Within HISS, orthorhombic Sn2PbS2Se(110) (Cmc21) (film thickness 5.7 Å) is found to have a theoretical minimum direct energy gap of 2.656 eV.
Within r2SCAN, the (11-20) surface of ZnSiO3 (R3m) (9.4 Å film) is found to have a theoretical minimum direct energy gap of 3.559 eV.
tetragonal Cu2SrSiS4 (I-42m) was studied in PBEsol, where its theoretical minimum direct energy gap equals 1.320 eV. In the lab, Cu2SrSiS4 (P31) shows a smallest direct gap of 3.4 eV (powder, diffuse reflectance).
The (100) surface of YCuS2 (Pnma) (6.6 Å film) was studied in SOGGA, where its theoretical minimum direct energy gap equals 2.008 eV.
monoclinic Li4SeO5(001) (C2/c) (film thickness 3.9 Å) was studied in TASK, where its theoretical minimum direct energy gap equals 4.685 eV.
Within GW (G0W0@r2SCAN), the (001) surface of Ca2PN3 (Cmce) (5.6 Å film) is found to have a theoretical minimum direct energy gap of 3.854 eV.
hexagonal Cu2Ca2PAs (P-6m2) was studied in HSE06, where its theoretical minimum direct energy gap equals 1.302 eV.
Within rVV10, a freestanding sheet of monoclinic ZrHf3S2Se6 (Pm) (2 ML) is found to have a theoretical minimum direct energy gap of 0.626 eV.